Calculated properties

GeZrO4 (space group P-4m2)
functional: GGA-PBEsol
calculated energy gap: 1.05 eV

YIn2N3 (space group P-3m1)
functional: r²SCAN
lowest q = 0 optical phonon frequency ν_opt (minus sign if imaginary): 101.2 cm^-1
average ε∞: 8.425
orientationally averaged refractive index in the long-wavelength limit: 2.903

Al1 Cd1 In1 O4 (space group R3m)
functional: WC
remark: doubtful: it includes the strain energy of another functional's geometry
formation enthalpy: -1.92 eV/atom

Mo1 N1 W1 (space group R3m)
functional: GGA-PBEsol
calculated energy gap: 0.00 eV

Nb1 O4 V1 (space group I41md)
functional: PET-OMat-S (machine-learned potential)
remark: without LO-TO splitting
highest optical phonon frequency at Γ: 785 cm^-1

Fe7Co4Pt3 (space group P4/mmm)
functional: WC
mean density of states in a window of roughly ±0.4 eV centred on EF: 0.812 states/eV per atom
degree of spin polarisation around EF: -53.26 %
largest on-site spin moment: 3.001 Bohr magnetons

Al1 N1, +0.75% shear strain between [0001] and [1-100]
functional: GW (G₀W₀@PBE)
calculated Eg (direct): 5.784 eV
experimental value: unstrained Al1 N1 (wurtzite, P63mc): band gap 6.2 eV (300 K, direct)

Li1 Nb1 S2 (space group P-6m2), -1% biaxial strain in the (0001) plane
functional: GGA-PBEsol
V/N: 15.4 Å^3/atom
experimental value: unstrained Li1 Nb1 S2 (P63/mmc): volume 15.49 Å³/atom (diffraction)

defect chalcopyrite CdGa2Se4
functional: GGA-PBE
V/N: 27.0 Å^3/atom
experimental value: volume 25.28 Å³/atom (diffraction)

Ge1 Sb1 (space group Fm-3m)
functional: GGA-PBE
B0: 59 GPa

Hf1 N3 V1 Zr1 (space group P-3m1), P-3m1 order with 0% unlike pairs
functional: GGA-PBEsol
remark: doubtful: it includes the strain energy of another functional's geometry
formation enthalpy: -1.68 eV/atom

C1 Hf3 Mo3 N5 (space group P2/m)
functional: PET-MAD-S 1.6 (machine-learned potential)
remark: without LO-TO splitting
highest optical phonon frequency at Γ: 703 cm^-1

Al2 Mo1 Ti1 (space group Pmmm)
functional: GGA-PBEsol
calculated energy gap: 0.00 eV

Ba1 Co1 F6 Ni1 (space group Cc)
functional: PBE+U
unit-cell edge length a: 5.426 Å
cell parameter along the b axis: 9.376 Å
lattice parameter c: 11.16 Å
conventional unit cell angle β: 90.00 degrees

Br4 Sn1 (space group P21/c), at 6 GPa
functional: r2SCAN+D3(BJ)
unit-cell edge length a: 9.339 Å
cell parameter along the b axis: 6.310 Å
lattice parameter c: 9.432 Å
crystal density: 5.340 g/cm^3
average nearest-neighbor distance: 2.429 Å
minimum first-shell coordination distance d_min of Br: 2.424 Å
experimental value: Br4 Sn1 (P21/c): a = 10.59, b = 7.1, c = 10.66 Å (diffraction, on the paper's own axes); Br4 Sn1 (P21/c) at ambient pressure: density 3.7 g/cm³ (298 K)

Cu2InAlO4 (space group C2/m), +1.6% uniaxial strain along [010]
functional: DFT-LDA
remark: doubtful
hole effective mass (harmonic mean over directions): 2.442 m_0

O6 Pb1 Sr1 Ti2 (space group P4mm), on the lattice of BaSrTi2O6
functional: r²SCAN
calculated energy gap: 2.14 eV
experimental value: Pb0.5Sr0.5TiO3 (alloy): optical gap 3.55 eV (film)

Al3 Co4 Hf1 (space group Im-3m)
functional: r²SCAN
calculated energy gap: 0.00 eV

C1 N1 Nb1 Ta1 (space group P3m1), at 2.5 GPa
functional: PW91
mean density of states in a window of roughly ±0.2 eV centred on EF: 0.407 states/eV per atom
average electron speed at the Fermi level: 4.469 10⁵ m/s

Al1 Bi1 O3 (space group R3c), on the lattice of BiRuO3
functional: HSE
calculated energy gap: 3.70 eV

Mg3Zn2Cd3Te8 (space group Pm)
functional: DFT-LDA
calculated Eg (direct): 1.126 eV

InBi (space group Pmmn)
functional: r2SCAN+D4
remark: doubtful
average electron speed at the Fermi level: 11.20 10⁵ m/s

Mo4 S4 Se1 Te3 (space group Pm), -0.5% biaxial strain in the (001) plane
functional: r2SCAN+D3(BJ)
hole effective mass (harmonic mean over directions): 1.280 m_0
elastic strain energy: 0.751 meV per atom
average in-plane stress (tensile positive): -1.030 GPa

Cl6 Cs1 Rb1 Sn2 (space group P4/mmm)
functional: PET-OMat-S (machine-learned potential)
lowest q = 0 optical phonon frequency ν_opt (minus sign if imaginary): -35.54 cm^-1

1T-HfSe2 (space group P-3m1)
functional: DFT-LDA
Hill shear modulus: 29.04 GPa
VRH Young's modulus: 70.23 GPa
elastic modulus C11: 128.1 GPa
elastic modulus C12: 25.81 GPa
elastic modulus C13: 10.19 GPa
elastic modulus C33: 52.19 GPa

Co1 Na3 O3 (space group I-43m), -2.25% uniaxial strain along [001], other dimensions held
functional: GGA-PBE
largest on-site spin moment: 2.668 Bohr magnetons
elastic strain energy: 2.028 meV per atom
uniaxial stress (tension positive): -1.660 GPa

Ni1 Si1 (space group Pmmn)
functional: GGA-PBE
mean density of states in a window of roughly ±0.2 eV centred on EF: 0.292 states/eV per atom
average electron speed at the Fermi level: 5.719 10⁵ m/s
ΔE relative to Pnma: 47.33 meV per atom

Br1 Cr1 Li1 P1 (space group P3m1)
functional: GGA-PBEsol
largest on-site spin moment: 2.920 Bohr magnetons

Al1 Cu8 Gd3 (space group P63/mmc)
functional: PBE+U
magnetic moment: 1.87 μB/atom

ZrHf2C3 (space group P-3m1)
functional: DFT-LDA
mean density of states in a window of roughly ±0.2 eV centred on EF: 0.144 states/eV per atom

Ag5 Au4 Sn3 (space group P3m1), -2.4% biaxial strain in the (0001) plane
functional: GGA-PBEsol
mean density of states in a window of roughly ±0.4 eV centred on EF: 0.238 states/eV per atom
average in-plane stress (tensile positive): -4.167 GPa

Ba1 Hf2 O6 Sr1 (space group P4/mmm)
functional: revPBE
electron band mass: 0.48 m_0